With DFT-PBEsol, we obtain for orthorhombic ordered Ge₀.₅Si₀.₅O₂ [Imm2] (under an applied pressure of 7.5 GPa) a volume of 15.5 Å³/atom.
With DFT-PBEsol, we obtain for monoclinic Ga₂YBN₄ [Cm] a volume of 11.3 Å³/atom.
Calculations on tiemannite (mercury(II) selenide) ((001) biaxial strain, ε = +1.5%) with DFT-PBE (remark: without LO-TO splitting) yield a highest zone-center phonon frequency of 114 cm-1. Experimentally, unstrained HgSe (F-43m) has a highest zone-centre phonon of 133 cm⁻¹ (90 K, Raman scattering).
Calculations on Pt2IrNiSi4 [Pm] with DFT-PBEsol yield a formation energy of -0.73 eV/atom.
With DFT-PBEsol, we obtain for Na4HgTl3 [P-4m2] a lowest optical phonon at the zone centre (negative if imaginary) of 29.21 cm⁻¹.
Calculations on trigonal In₃PAsSb [P3m1] with DFT-PBEsol yield a density of 5.397 g/cm³, a mean distance to the nearest neighbour of 2.623 Å, a lattice constant a of 4.356 Å, a lattice constant c of 10.71 Å and a mean distance from the In site to its 4 nearest neighbours of 2.674 Å.
With PET-OMat-S (machine-learned potential), we obtain for pyrite-type HInO₂ a volume of 9.8 Å³/atom. Measurements on HInO2 (Pmn21) find a volume of 9.80 Å³/atom (diffraction).
Calculations on orthorhombic PbSnO₂ [Cmc2₁] with DFT (LDA) yield a mean electron effective mass of 0.27 m_e.
With GFN1-xTB (tight binding), we obtain for a nanosheet of ordered PtS₀.₅Se₁.₅ (ε_biax = -1% in plane) a calculated band gap of 1.04 eV.
Calculations on trigonal TaSi₂C₃ [P3m1] ((0001) biaxial strain, ε = -0.5%) with DFT (LDA) yield a density of states within about 0.2 eV of the Fermi level of 0.427 states/eV per atom.
Calculations on hexagonal ZrIr₃B₂ [P6/mmm] with optB88-vdW (remark: doubtful: it includes the strain energy of another functional's geometry) yield a formation energy of -0.55 eV/atom.
With DFT-HSE06, we obtain for a nanosheet of hafnium(II) bromide an ionization energy of 4.79 eV.
Calculations on tetragonal LaBiAl₂O₆ [I4̄2m] ((001) biaxial strain, ε = +1.5%) with CHGNet 0.3.0 (machine-learned potential) yield a volume of 11.3 Å³/atom.
Calculations on trigonal Al₆N₅P [P3m1] with DFT-r2SCAN yield a formation energy of -1.29 eV/atom.
Calculations on K2IBr [P4/mmm] with PBE+D3 (remark: doubtful) yield a hole mass (harmonic mean over directions) of 0.902 m_e.
Calculations on monoclinic ordered Ge₁.₅Si₁.₅N₄ [Pm] with DFT-PBE yield a lattice constant a of 7.895 Å, a lattice constant b of 3.026 Å, a lattice constant c of 7.923 Å, a density of 4.182 g/cm³, a mean distance to the nearest neighbour of 1.778 Å and a β of the conventional cell of 119.7 °.
With PET-OMAD-S+D3(BJ) (machine-learned potential), we obtain for trigonal ordered In₀.₇₅Ga₀.₂₅Se [P3m1] ((0001) biaxial strain, ε = -1%) a volume of 25.9 Å³/atom.
With DFT-PBE, we obtain for rhombohedral Sb₃As [R3̄m] (+3% (0001) biaxial strain, out-of-plane dimension fixed) (remark: without LO-TO splitting) a highest zone-center phonon frequency of 169 cm-1.
With MACE-MPA-0 (machine-learned potential), we obtain for MoSiC2 [R3m] (remark: without LO-TO splitting) a highest zone-center phonon frequency of 659 cm-1.
Calculations on monoclinic ordered Sn₀.₁₂₅Si₀.₈₇₅ [Pm] ((100) biaxial strain, ε = +0.75%) with GFN1-xTB (tight binding) (remark: without LO-TO splitting) yield a highest zone-center phonon frequency of 459 cm-1.
Calculations on GeSnBr2I2 [R3m] (-1.2% uniaxial strain along [1-100]) with rev-vdW-DF2 (remark: doubtful) yield a hole mass (harmonic mean over directions) of 1.902 m_e.
With DFT-PBE, we obtain for orthorhombic strontium tin oxide [Imma] a volume of 13.8 Å³/atom. When SrSnO3 (Pnma) is measured, the volume is 13.13 Å³/atom (diffraction).
Calculations on InTe [C2/m] (-4.5% biaxial strain in the (001) plane) with r2SCAN+D3(BJ) yield a calculated band gap of 0.47 eV. Experiment gives unstrained InTe (I4/mcm) a band gap of 0.22 eV (polycrystal, optical absorption).
With DFT-r2SCAN, we obtain for NbMoN2 [P-3m1] (+1% biaxial strain in the (0001) plane) a density of states within about 0.2 eV of the Fermi level of 0.399 states/eV per atom, a mean Fermi velocity of 5.875 10⁵ m/s, an energy relative to the unstrained cell of 4.127 meV/atom and a mean in-plane stress, positive in tension of 6.438 GPa.